First-principles data

## triclinic ordered Mo0.5W0.5O3 (space group P-1)
r2SCAN+rVV10 results
mean distance from W to its 4 nearest neighbours: 1.847 Å

## Mg2Ir5GaB2 (space group P4/mbm), Au substituting for Ir (4-fold site), 1 in 20
HSE06 results
remark: doubtful: it includes the strain energy of another functional's geometry
substitution energy: 1.90 eV

## Ba3Ti4O9 (space group R-3m)
PBEsol results
density of states within about 0.4 eV of the Fermi level: 0.497 states/eV per atom
spin polarisation near the Fermi level: 6.66 %
largest spin moment on one atom: 0.286 μB

## BaSb2P (space group C2/m), neutral Ba vacancy, 32-atom cell
r²SCAN results
mean outward shift of the defect site's first shell of neighbours: -0.022 Å
largest shift of a host atom: 0.216 Å

## Mg2NiO3 (space group P-3m1)
PBEsol results
volume: 9.2 Å³/atom

## monoclinic IrRu4Ni3 (space group P2/m)
HSE12 results
calculated band gap: 0.00 eV

## kagome-staircase Ni3V2O8, iridium-for-vanadium substitution (Ir(V)), 1 in 4
HSE06 results
substitution energy: 8.70 eV

## rhombohedral Ti3GaC (space group R-3m), germanium-for-gallium substitution (Ge(Ga)), 1 in 7
HSE06 results
density of states within about 0.4 eV of the Fermi level: 0.460 states/eV per atom

## rhombohedral Sb2STe2 (space group R-3m)
HSE06+D3 results
volume: 29.3 Å³/atom

## Y2Ir3GaSi4 (space group P-4m2), Cd substituting for Ga, 1 in 4
r²SCAN results
density of states within about 0.4 eV of the Fermi level: 0.430 states/eV per atom

## trigonal Cd5ZnSe6 (space group P31m), (10-10) surface plane, 6.4 Å film
r²SCAN results
mean distance to the nearest neighbour: 2.548 Å
distance between the film's outermost nuclei: 4.675 Å
shortest distance between two atoms: 2.453 Å

## cubic CsVCl6 (space group F-43m)
DD-PBE0 results
calculated widest gap near the Fermi level: 3.289 eV
calculated gap between filled and empty levels: 3.289 eV

## tetragonal RbK2NbO4 (space group I-42m)
SevenNet-l3i5 (machine-learned potential) results
shear modulus (Hill average): 9.11 GPa
Young's modulus (Hill average): 25.04 GPa
elastic constant C11: 53.49 GPa
elastic constant C12: 27.87 GPa
elastic constant C13: 30.81 GPa
elastic constant C33: 30.89 GPa

## orthorhombic Sr2SnO4 (space group Cmce)
HSE06 results
calculated widest gap near the Fermi level: 4.673 eV
calculated gap between filled and empty levels: 4.673 eV
measured: optical gap 4.6 eV (roughly, at an unstated temperature, by optical absorption)

## InAlSb2 (space group P-4m2), neutral In vacancy, 32-atom cell
LDA results
remark: doubtful
net spin moment of the cell: 0.003 μB
largest spin moment on one atom: 0.000 μB

## monoclinic Zn3Al2Zr3N8 (space group Cm), carbon-for-nitrogen substitution (C(N)) (site 5 of 6), 1 in 16
PBEsol results
remark: doubtful
calculated widest gap near the Fermi level: 1.099 eV
calculated gap between filled and empty levels: 0.000 eV